Computed values

C16H6Cl2N4 [P21/c, no. 14] by hybrid DFT (HSE06) → calculated min. direct gap 2.30 eV, calculated band gap including spin-orbit coupling 2.17 eV
RbLiBa2I6 [R3, no. 146] by r²SCAN+rVV10 → calculated min. direct gap 4.56 eV, calculated band gap including spin-orbit coupling 4.27 eV
ZnAlCrO4 [Imma, no. 74] by hybrid DFT (HSE06) → calculated min. direct gap 5.13 eV
CrTiSe3 [P21/m, no. 11] by hybrid DFT (HSE06) → calculated min. direct gap 0.61 eV
Mn3OF8 [Cc, no. 9] by hybrid DFT (HSE06) → calculated min. direct gap 2.54 eV
bismuth tantalate [Pnna, no. 52] by GW (G0W0 from r²SCAN) → calculated min. direct gap 4.67 eV, renormalisation factor Z at the valence-band maximum 0.75, Z_CBM 0.82, calculated band gap including spin-orbit coupling 4.37 eV, calculated direct band gap with SOC 4.37 eV; vs lab value: BiTaO4 (P-1): band gap = 2.77 eV (powder, UV-visible diffuse reflectance)
KAgMoBr6 [C2/c, no. 15] by hybrid DFT (HSE06) → calculated min. direct gap 0.62 eV
Cu2C4N2H3SCl [P-1, no. 2] by hybrid DFT (HSE06) → calculated min. direct gap 2.26 eV, calculated band gap including spin-orbit coupling 2.20 eV